DFT results

Formula & Space group & Case & measured & Functional & Remark & Result \\
\hline
Na2Mg2Br3Cl3 & R3 & - & - & r²SCAN & - & D_calc 2.98 g/cc; energy relative to the most stable decomposition products 55 meV atom⁻¹; crystal binding energy relative to isolated atoms 3.24 eV/atom \\
LuYCo4 & F-43m & - & - & r²SCAN & - & D_calc 9.23 g/cc; energy relative to the most stable decomposition products 30 meV atom⁻¹; crystal binding energy relative to isolated atoms 4.70 eV/atom; density of states at the Fermi level 1.05 per eV per atom \\
LaIr2B2C & I4/mmm & - & - & GGA-PBE & - & net magnetic moment μ 0.00 μB/atom \\
BaSr2TiO5 & Immm & - & - & r²SCAN & - & net magnetic moment μ 0.00 μB/atom \\
Tc4Pt2H & Cm & - & - & r²SCAN & - & formation enthalpy -0.13 eV/atom \\
CaZrSi2O7 & C2 & - & - & r²SCAN & without LO-TO splitting & ω_max(Γ) 1039 cm⁻¹ \\
La3VC3 & Cmcm & - & - & r²SCAN & - & D_calc 6.17 g/cc; energy relative to the most stable decomposition products 125 meV atom⁻¹; crystal binding energy relative to isolated atoms 5.85 eV/atom; density of states at the Fermi level 0.26 per eV per atom \\
CaZn2O3 & R3m & - & - & HSE & - & calculated E_gap 3.10 eV \\
K2O2 & Immm & - & - & r²SCAN & - & DOS effective mass of electrons m_de 1.27 m_0; electron effective mass in the lightest direction 0.72 m_0; m*_e along the heaviest axis 0.90 m_0; splitting between the lowest and next conduction bands at the conduction band minimum 2.58 eV; valence-band DOS effective mass 6.80 m_0; minimum eigenvalue of the hole effective-mass tensor 4.25 m_0 \\
RbTi2O2F5 & Pmm2 & - & - & r²SCAN & - & D_calc 3.37 g/cc; energy relative to the most stable decomposition products 78 meV atom⁻¹; crystal binding energy relative to isolated atoms 5.46 eV/atom \\
MnCl3 & P31 & - & - & r2SCAN+rVV10 & - & D_calc 3.04 g/cc; energy relative to the most stable decomposition products 46 meV atom⁻¹; crystal binding energy relative to isolated atoms 3.22 eV/atom \\
Yb3AuHg2Cd3 & P-62m & - & - & r²SCAN & - & formation enthalpy -0.54 eV/atom \\
SrCuPb & P63/mmc & element: Cu & - & r²SCAN & - & average Cu 2p3/2 screening shift 0.25 eV \\
Li8O3 & I4/mmm & - & - & r²SCAN & - & net magnetic moment μ 0.00 μB/atom \\
CaTeO3 & P21/c & - & - & r2SCAN+rVV10 & - & max. Brillouin FOM (n⁷p²/ρv) 652.2 10⁻⁹ m² s/kg; pressure coefficient of the mean refractive index 29.11 10⁻³ per GPa; maximum stress-optic constant C 10.7 per TPa; maximum acousto-optical figure of merit n⁶p²/(ρv³) for longitudinal sound waves 45.2 10⁻¹⁵ s³/kg \\
AcOBr & P4/nmm & - & - & r2SCAN+rVV10 & - & formation enthalpy -3.35 eV/atom \\
LiTa(BO3)2 & R-3 & - & - & r²SCAN & - & mean atomic volume 9.8 Å^3/atom \\
α-P4S4 & C2/c & - & density = 2.22 g/cm³ (α, 290 K, monoclinic) & r2SCAN+rVV10 & - & D_calc 2.26 g/cc; energy relative to the most stable decomposition products 24 meV atom⁻¹; crystal binding energy relative to isolated atoms 3.47 eV/atom \\
TiNb2MoN4 & P-6m2 & - & - & r²SCAN & - & formation enthalpy -1.19 eV/atom \\
RaSeO3 & Pm-3m & - & - & r2SCAN+rVV10 & - & formation enthalpy -1.62 eV/atom \\
LiTaH4 & I41/amd & - & - & r²SCAN & - & formation enthalpy -0.27 eV/atom \\
CaP2O6 & C2/c & - & - & r²SCAN & - & net magnetic moment μ 0.00 μB/atom \\
CsAgAu2S2 & C2/m & - & - & a model fitted to full electron-phonon transport (PBEsol, on bands fitted to HSE06's) & - & peak directionally averaged thermoelectric power factor for holes, predicted by a model fit to full matrix elements 4.9 μW/(cm K²) \\
CaLaN2H & R3m & - & - & r2SCAN+rVV10 & without LO-TO splitting & ω_max(Γ) 3241 cm⁻¹ \\
YbPtGe & Pnma & - & saturation moment per atom = 0.3667 μB (single crystal, along c, magnetization at 2 K) & r²SCAN & - & net magnetic moment μ 0.00 μB/atom \\
CeRhPt4Si & P4/mmm & - & - & r²SCAN & - & Allen-Dynes logarithmic average frequency ω_ln calculated with the r2SCAN functional 12.9 meV; λ_ep⟨(ħω)²⟩ with the r²SCAN functional 35 meV² \\
ZnGaON & P3m1 & - & - & r2SCAN+rVV10 & - & calculated minimum direct band gap 1.71 eV \\
Na4Bi2Te & I4/mmm & - & - & optB86b-vdW & - & net magnetic moment μ 0.00 μB/atom \\
PbSn2Cl6 & Pnma & - & - & HSE & - & calculated E_gap 3.92 eV \\
CuGeBO4 & I-4 & - & - & r²SCAN & - & electron band mass 0.44 m_0 \\
La2RuCuH2 & R3m & - & - & r²SCAN & - & RMS Fermi velocity v_F,rms 3.71 10⁵ m/s; intermediate plasma frequency ω_p normalized to the smallest ω_p 1.0 \\
Sc2GeI2 & R-3m & - & - & strained cells' levels (r2SCAN, without spin-orbit coupling) & - & hole deformation potential 2.2 eV \\